compound; space group; system; theory; result; measured
MgZn2N2; P-3m1; +1% biaxial strain in the (0001) plane; r2SCAN meta-GGA; εzz (z normal to the (0001) plane) -0.895 %; -
beta-SbO2; -; -; GGA-PBEsol; computed lowest direct bandgap 2.354 eV; SbO2 (Pna21): band gap = 3.26 eV (powder, UV-vis absorption at room temperature)